- double perovskite Cs2TlAgBr6: hybrid DFT (HSE06) ΔH$_{f}$ -1.14 eV per atom
- Nb1 Rh3 [Pm$\bar{3}$m, cubic]: MS2 atomic volume 14.3 Å³ per atom [expt.: volume 14.34 Å³/atom (diffraction)]
- A15 V3Ga [Pm-3n]: r2SCANh V spin magnetic moment m$_{s}$ 1.64 Bohr magnetons
- beta-HfB$_{2}$O$_{5}$: r2SCAN+D4 compression modulus 245 GPa [expt.: bulk modulus 223 GPa (single crystal, synchrotron single-crystal X-ray diffraction in a diamond anvil cell)]
- In1 Sb1: rVV10 G (polycrystalline average) 18.0 GPa, E (polycrystalline average) 46.4 GPa, isotropic Poisson's ratio 0.291, elastic tensor component C$_{11}$ 52.5 GPa, elastic tensor component C$_{12}$ 29.2 GPa, elastic tensor component C$_{13}$ 29.2 GPa [expt.: shear modulus 22.1 GPa (isotropic average of measured elastic constants), Young's modulus 61.9 GPa (zincblende, isotropic polycrystal average), Poisson's ratio 0.298 (isotropic average of measured elastic constants), C11 66.2 GPa, C12 36.7 GPa (single crystal, 298 K, adiabatic)]
- wolframite InTaO4 [P2/c]: vdW-DF2 ΔH$_{f}$ -2.62 eV per atom
- AlB2-type ZrB$_{2}$ [P6/mmm, hexagonal]: revTPSS a-axis length 3.161 Å, lattice parameter c 3.515 Å [expt.: a = 3.17, c = 3.532 Å (polycrystal, X-ray diffraction)]
- kagome-staircase Ni$_{3}$V$_{2}$O$_{8}$: rev-vdW-DF2 elastic tensor component C$_{33}$ 222 GPa, elastic tensor component C$_{44}$ 59.2 GPa, elastic tensor component C$_{66}$ 63.3 GPa
- C-type Y$_{2}$O$_{3}$: SCAN a-axis length 10.597 Å [expt.: a = 10.6 Å (bixbyite, phase in directionally solidified NiO-Y2O3 eutectic, X-ray diffraction)]
- ferroelectric LiNbO$_{3}$ [R3c, rhombohedral]: optB88-vdW G (polycrystalline average) 65.8 GPa, E (polycrystalline average) 166 GPa, isotropic Poisson's ratio 0.260, elastic tensor component C$_{11}$ 202 GPa, elastic tensor component C$_{12}$ 63.7 GPa, elastic tensor component C$_{13}$ 69.4 GPa [expt.: shear modulus 68 GPa, Young's modulus 170 GPa, Poisson's ratio 0.25, C11 203 GPa (single crystal, constant field), C12 53 GPa (single crystal), C13 75 GPa (single crystal, constant field)]
- spinel CdCr2S4 [Fd-3m]: revPBE+D3 (remark: D3 may have made this false) atomic volume 18.6 Å³ per atom [expt.: volume 19.05 Å³/atom (diffraction)]
- K2Hg(CN)4 [Fd-3m]: HSEsol theoretical bandgap energy 7.47 eV
- CdSiP2 [I-42d]: HSEsol (remark: the highest polar mode's) ω$_{TO}$(Γ) 499 1/cm
- B1 Li1 O3 Sr1 [P2$_{1}$/c, monoclinic], on the r2SCAN structure: LC-ωPBE theoretical bandgap energy 11.76 eV [expt.: B1 Li1 O3 Sr1 (P21/c): optical gap 5.81 eV (powder, Gd-doped phosphor study, sol-gel, diffuse reflectance)]
- huntite-type YAl$_{3}$(BO$_{3}$)$_{4}$: LAK atomic volume 9.1 Å³ per atom [expt.: volume 9.02 Å³/atom (diffraction)]
- C11b MoSi$_{2}$: vdW-DF3-opt2 a-axis length 3.211 Å, lattice parameter c 7.860 Å [expt.: a = 3.205, c = 7.845 Å (C11b)]
- skutterudite EuRu$_{4}$Sb$_{12}$: DFT (PBEsol) Eu spin magnetic moment m$_{s}$ 6.78 Bohr magnetons
- CsBa2SnS4Cl [P21/c]: r2SCAN0 atomic volume 31.2 Å³ per atom [expt.: volume 30.44 Å³/atom (153 K, diffraction)]
- CsCl-type TlBr [Pm-3m], on the r2SCAN+rVV10 structure: G₀W₀@r2SCAN theoretical bandgap energy 3.28 eV [expt.: band gap 2.68 eV (cubic, 298 K)]
- Al1 Li1 O2 [P4$_{1}$2$_{1}$2, tetragonal]: rVV10 longitudinal sound velocity 8.03 km s⁻¹, transverse speed of sound 4.49 km s⁻¹, Debye temp. 673 K [expt.: Al1 Li1 O2 (phase not stated): Debye temperature 676 K (calorimetric, low-temperature heat capacity)]
- Mo3 Ni2 O8 [P6$_{3}$mc, hexagonal]: revTPSS ΔH$_{f}$ -1.52 eV per atom
- erbium aluminum garnet (Er$_{3}$Al$_{5}$O$_{12}$): DFT (PBEsol) ΔH$_{f}$ -3.37 eV per atom
- antiperovskite Fe$_{4}$N: vdW-DF2 ΔH$_{f}$ 0.02 eV per atom [expt.: formation enthalpy -10.5 kJ/mol, or -0.0218 eV/atom (γ')]
- Na2Ti2As2O [I4/mmm]: rev-vdW-DF2 a-axis length 4.046 Å, lattice parameter c 15.230 Å [expt.: a = 4.081, c = 15.331 Å (anti-K2NiF4 type, 310 K, powder neutron diffraction)]
- alpha-Sn [Fd-3m]: r2SCAN0 a-axis length 6.504 Å [expt.: a = 6.49 Å (293 K, semiconducting tin)]
- BaTi4O9 [Pmmn]: PBE+D3 (remark: of the electrons alone, at long wavelengths) n 2.38, birefringence Δn 0.0733 [expt.: refractive index 2.38 (orthorhombic, at 589 nm, least principal value)]
- O4 W1 Zn1 [P2/c, monoclinic]: hybrid DFT (HSE06) theoretical E$_{g}$^dir 4.54 eV
- skutterudite IrSb$_{3}$, on the r2SCAN structure: DD-RSH-CAM theoretical E$_{g}$^dir 0.50 eV
- alpha-Tb: AM05 a-axis length 3.568 Å, lattice parameter c 5.590 Å [expt.: a = 3.6 Å (hexagonal)]
- Bi2 O6 Sr1 [P$\bar{3}$1m, trigonal]: vdW-DF3-opt2 ΔH$_{f}$ -1.50 eV per atom
- Nb [Im-3m]: revTPSS atomic volume 17.7 Å³ per atom [expt.: volume 18.56 Å³/atom (diffraction)]
- Al1 S8 V4 [F$\bar{4}$3m, cubic]: BEEF-vdW atomic volume 17.9 Å³ per atom